Computed values

Calculations on La2I3Br3 (space group P-6, #174) (-2% isotropic strain within the (11-20) plane) with DFT-PBEsol yield a unit-cell edge length c of 4.446 Å, a mass density of 5.635 g cm⁻³, a mean distance to the closest neighbouring atom of 3.137 Å, a shortest I–neighbor distance in the first coordination shell of 3.238 Å, a first-shell I bond distance (max.) of 4.155 Å and an εzz (z normal to the (11-20) plane) of 2.303 %.
With PBE+D3(BJ), we obtain for the vanadium hafnium tantalum sulfide VHfTaS6 (space group P3m1, #156) (-2% axial strain in the [1-100] direction) a unit-cell edge length c of 16.99 Å, a mass density of 5.995 g cm⁻³, a mean distance to the closest neighbouring atom of 2.439 Å, a shortest V–neighbor distance in the first coordination shell of 2.364 Å, a first-shell V bond distance (max.) of 2.389 Å and an average lateral strain of 0.359 %.
With DFT (LDA), we obtain for Cd2Sn2SSe3 (space group R3m) (+2% biaxial strain in the (10-10) plane) a unit-cell edge length c of 39.72 Å, a mass density of 6.448 g cm⁻³, a mean distance to the closest neighbouring atom of 2.788 Å, a shortest Cd–neighbor distance in the first coordination shell of 2.684 Å, a first-shell Cd bond distance (max.) of 2.855 Å and an εzz (z normal to the (10-10) plane) of -2.159 %.
Calculations on the cadmium zinc sulfide Cd2Zn3S5 (space group R3m, #160) (-3% isotropic strain within the (11-20) plane) with DFT-PBEsol yield a unit-cell edge length c of 47.08 Å, a mass density of 4.649 g cm⁻³, a mean distance to the closest neighbouring atom of 2.330 Å, a shortest Zn–neighbor distance in the first coordination shell of 2.286 Å, a first-shell Zn bond distance (max.) of 2.362 Å and an εzz (z normal to the (11-20) plane) of 3.319 %.
With DFT-PBE, we obtain for anti-rutile Ti2N (+3% axial strain in the [100] direction) a unit-cell edge length c of 3.020 Å, a mass density of 4.858 g cm⁻³, a mean distance to the closest neighbouring atom of 2.078 Å, a shortest Ti–neighbor distance in the first coordination shell of 2.078 Å, a first-shell Ti bond distance (max.) of 2.105 Å and an average lateral strain of -1.058 %. Experiment gives unstrained Ti2N (P42/mnm) a density of 4.913 g/cm³ (X-ray density). Experiment gives unstrained Ti2N (ε, tetragonal, P42/mnm) a = 4.94, c = 3.03 Å.
With DFT-PBEsol, we obtain for anti-Ruddlesden–Popper Ba4As2O (+0.8% isotropic strain within the (100) plane) a unit-cell edge length c of 17.27 Å, a mass density of 5.157 g cm⁻³, a mean distance to the closest neighbouring atom of 2.903 Å, a shortest O–neighbor distance in the first coordination shell of 2.567 Å, a first-shell O bond distance (max.) of 2.597 Å and an εzz (z normal to the (100) plane) of -0.350 %. In experiments on unstrained Ba4As2O (I4/mmm), c = 17.336 Å.
Calculations on SrCaMn2Bi4 intermetallic (space group P4mm, #99) (-2.4% axial strain in the [100] direction) with DFT-PBE (remark: not the ground state) yield a unit-cell edge length c of 11.06 Å, a mass density of 7.761 g cm⁻³, a mean distance to the closest neighbouring atom of 3.077 Å, a shortest Mn–neighbor distance in the first coordination shell of 2.825 Å, a first-shell Mn bond distance (max.) of 2.850 Å and an average lateral strain of 0.875 %.
Calculations on the magnesium zinc oxide Mg2ZnO3 (space group I4/mmm, #139) (-0.8% axial strain in the [100] direction) with DFT-PBEsol yield a unit-cell edge length c of 12.71 Å, a mass density of 4.748 g cm⁻³, a mean distance to the closest neighbouring atom of 2.108 Å, a shortest O–neighbor distance in the first coordination shell of 2.105 Å, a first-shell O bond distance (max.) of 2.139 Å and an average lateral strain of 0.185 %.
With DFT-r2SCAN, we obtain for the titanium nitride Ti8N5 (space group P-4m2, #115) (-0.75% isotropic strain within the (100) plane) a unit-cell edge length c of 8.530 Å, a mass density of 5.030 g cm⁻³, a mean distance to the closest neighbouring atom of 2.043 Å, a shortest N–neighbor distance in the first coordination shell of 1.994 Å, a first-shell N bond distance (max.) of 2.185 Å and an εzz (z normal to the (100) plane) of 0.748 %.
Calculations on Yb2SO (space group P4/mmm, #123) (+1% isotropic strain within the (001) plane) with DFT-PBE yield a unit-cell edge length c of 5.260 Å, a mass density of 8.885 g cm⁻³ and an εzz (z normal to the (001) plane) of -0.242 %.
Calculations on the scandium indium gallium nitride ScInGaN3 (space group P3m1, #156) (-2.4% isotropic strain within the (10-10) plane) with DFT-PBEsol yield a unit-cell edge length c of 7.453 Å, a mass density of 7.002 g cm⁻³, a mean distance to the closest neighbouring atom of 2.155 Å, a shortest In–neighbor distance in the first coordination shell of 2.249 Å, a first-shell In bond distance (max.) of 2.300 Å and an εzz (z normal to the (10-10) plane) of 1.900 %.
Calculations on the strontium hafnium titanium oxide Sr2HfTiO6 (space group P4/mmm, #123) (-2% axial strain in the [100] direction) with DFT-PBEsol yield a unit-cell edge length c of 4.032 Å, a mass density of 6.525 g cm⁻³, a mean distance to the closest neighbouring atom of 2.122 Å, a shortest Ti–neighbor distance in the first coordination shell of 1.928 Å, a first-shell Ti bond distance (max.) of 2.016 Å and an average lateral strain of 0.537 %.
With DFT (LDA), we obtain for the barium ruthenium tantalum oxide Ba2RuTaO6 (space group P4/mmm, #123) (remark: doubtful) a unit-cell edge length c of 7.943 Å.
Calculations on NbTaCN (space group R3m, #160) (+3% isotropic strain within the (11-20) plane) with DFT (LDA) yield a unit-cell edge length c of 15.75 Å, a mass density of 11.19 g cm⁻³, a mean distance to the closest neighbouring atom of 2.182 Å, a shortest Ta–neighbor distance in the first coordination shell of 2.159 Å, a first-shell Ta bond distance (max.) of 2.308 Å and an εzz (z normal to the (11-20) plane) of -1.845 %.
With DFT-PBEsol, we obtain for ZnHgSiSe2S2 (space group P-4, #81) (+1.5% isotropic strain within the (110) plane) a unit-cell edge length c of 11.50 Å, a mass density of 5.258 g cm⁻³, a mean distance to the closest neighbouring atom of 2.299 Å, a shortest Se–neighbor distance in the first coordination shell of 2.296 Å, a first-shell Se bond distance (max.) of 2.653 Å and an εzz (z normal to the (110) plane) of -0.679 %.
Calculations on the lanthanum nickel phosphide LaNi2P2 (space group I4/mmm, #139) (-2% axial strain in the [110] direction) with DFT-PBE (remark: doubtful) yield a unit-cell edge length c of 9.745 Å. Measurements on unstrained LaNi2P2 (I4/mmm) find a = 4.007, c = 9.632 Å (295 K, X-ray diffraction).
With DFT-PBEsol, we obtain for the manganese selenide MnSe (space group P6_3/mmc, #194) (at p = 4 GPa) (remark: not the ground state; doubtful) a unit-cell edge length c of 5.528 Å. In experiments on MnSe (NiAs type, P63/mmc) at ambient pressure, a = 3.87, c = 6.3 Å (powder, 4.2 K, neutron diffraction).
Calculations on the hafnium titanium nitride HfTiN2 (space group P4/mmm, #123) (+1% isotropic strain within the (100) plane) with DFT-PBEsol yield a unit-cell edge length c of 4.411 Å, a mass density of 9.957 g cm⁻³, a mean distance to the closest neighbouring atom of 2.193 Å, a shortest Ti–neighbor distance in the first coordination shell of 2.193 Å, a first-shell Ti bond distance (max.) of 2.206 Å and an εzz (z normal to the (100) plane) of -0.603 %.
With DFT-r2SCAN, we obtain for ZrTi3Nb2N6 (space group P4/mmm) (+3% uniaxial strain along [100]) a unit-cell edge length c of 13.00 Å, a mass density of 6.610 g cm⁻³, a mean distance to the closest neighbouring atom of 2.117 Å, a shortest Nb–neighbor distance in the first coordination shell of 2.126 Å, a first-shell Nb bond distance (max.) of 2.317 Å and an average lateral strain of -0.800 %.
With DFT-PBE, we obtain for rhombohedral Al4C3 (+3.6% isotropic strain within the (11-20) plane) a unit-cell edge length c of 26.02 Å, a mass density of 2.776 g cm⁻³, a mean distance to the closest neighbouring atom of 2.009 Å, a shortest Al–neighbor distance in the first coordination shell of 1.981 Å, a first-shell Al bond distance (max.) of 2.279 Å and an εzz (z normal to the (11-20) plane) of -1.618 %. Measurements on unstrained Al4C3 (D7_1, R-3m) find a = 3.329, c = 24.933 Å. Measurements on unstrained Al4C3 (hexagonal, R-3m) find a density of 2.95 g/cm³ (298 K).
Calculations on chalcopyrite CuAlS2 (space group I-42d) (+1% uniaxial strain along [100]) with DFT-PBE yield a unit-cell edge length c of 10.51 Å, a mass density of 3.410 g cm⁻³, a mean distance to the closest neighbouring atom of 2.293 Å, a shortest S–neighbor distance in the first coordination shell of 2.282 Å, a first-shell S bond distance (max.) of 2.327 Å and an average lateral strain of -0.365 %. In experiments on unstrained CuAlS2 (chalcopyrite, I-42d), a = 5.323, c = 10.44 Å (298 K) and the density is 3.47 g/cm³.
With DFT-PBEsol, we obtain for Mg3SeTe2 (space group P3m1, #156) (remark: doubtful) a unit-cell edge length c of 21.77 Å.
Calculations on HfMo2N3 (space group P-6m2) (+3% biaxial strain in the (10-10) plane) with DFT-PBE yield a unit-cell edge length c of 17.68 Å, a mass density of 10.24 g cm⁻³, a mean distance to the closest neighbouring atom of 2.229 Å, a shortest Mo–neighbor distance in the first coordination shell of 2.210 Å, a first-shell Mo bond distance (max.) of 2.254 Å and an εzz (z normal to the (10-10) plane) of -1.849 %.
Calculations on the nickel thallium sulfide Ni3Tl2S2 (space group R-3m, #166) (-1.5% isotropic strain within the (10-10) plane) with DFT-PBEsol yield a unit-cell edge length c of 13.50 Å, a mass density of 9.410 g cm⁻³, a mean distance to the closest neighbouring atom of 2.304 Å, a shortest Tl–neighbor distance in the first coordination shell of 2.669 Å, a first-shell Tl bond distance (max.) of 2.762 Å and an εzz (z normal to the (10-10) plane) of 1.620 %.
With DFT-PBEsol, we obtain for HgZnSSe (space group R3m) (remark: doubtful) a unit-cell edge length c of 19.95 Å.
With DFT-PBEsol, we obtain for LuNi4P2 (space group P42/mnm) (+0.75% biaxial strain in the (100) plane) a unit-cell edge length c of 3.572 Å, a mass density of 9.108 g cm⁻³, a mean distance to the closest neighbouring atom of 2.330 Å, a shortest Lu–neighbor distance in the first coordination shell of 2.744 Å, a first-shell Lu bond distance (max.) of 3.119 Å and an εzz (z normal to the (100) plane) of -0.781 %. When unstrained LuNi4P2 (P42/mnm) is measured, a = 7.047, c = 3.583 Å (powder X-ray diffraction).
Calculations on CdCaC2O6 (space group R-3, #148) (+1.5% isotropic strain within the (10-10) plane) with DFT-PBEsol yield a unit-cell edge length c of 16.74 Å, a mass density of 3.766 g cm⁻³, a mean distance to the closest neighbouring atom of 1.501 Å, a shortest Ca–neighbor distance in the first coordination shell of 2.349 Å, a first-shell Ca bond distance (max.) of 2.367 Å and an εzz (z normal to the (10-10) plane) of -1.443 %.
Calculations on Zr3Mo3GaSn intermetallic (space group R3, #146) (+2.25% axial strain in the [1-100] direction) with DFT-PBEsol yield a unit-cell edge length c of 8.971 Å, a mass density of 8.615 g cm⁻³, a mean distance to the closest neighbouring atom of 2.643 Å, a shortest Sn–neighbor distance in the first coordination shell of 2.859 Å, a first-shell Sn bond distance (max.) of 3.016 Å and an average lateral strain of -0.754 %.
Calculations on Mg2AgSn2 intermetallic (space group I4_1/amd, #141) (+1.5% isotropic strain within the (100) plane) with DFT-PBEsol yield a unit-cell edge length c of 21.27 Å, a mass density of 5.585 g cm⁻³, a mean distance to the closest neighbouring atom of 2.817 Å, a shortest Ag–neighbor distance in the first coordination shell of 2.769 Å, a first-shell Ag bond distance (max.) of 2.881 Å and an εzz (z normal to the (100) plane) of -1.444 %.
With DFT-PBEsol, we obtain for CuIO3 (space group P63) (remark: doubtful) a unit-cell edge length c of 5.112 Å.
With PBE+D3(BJ), we obtain for AlBNAs (space group P-6m2, #187) (+1% axial strain in the [11-20] direction) a unit-cell edge length c of 6.477 Å, a mass density of 3.513 g cm⁻³, a mean distance to the closest neighbouring atom of 1.882 Å, a shortest B–neighbor distance in the first coordination shell of 1.883 Å, a first-shell B bond distance (max.) of 1.889 Å and an average lateral strain of -0.222 %.
With DFT-PBE, we obtain for Sn2CGe (space group R3m) (-1% biaxial strain in the (10-10) plane) a unit-cell edge length c of 19.93 Å, a mass density of 5.905 g cm⁻³, a mean distance to the closest neighbouring atom of 2.340 Å, a shortest Ge–neighbor distance in the first coordination shell of 2.568 Å, a first-shell Ge bond distance (max.) of 2.663 Å and an εzz (z normal to the (10-10) plane) of 0.813 %.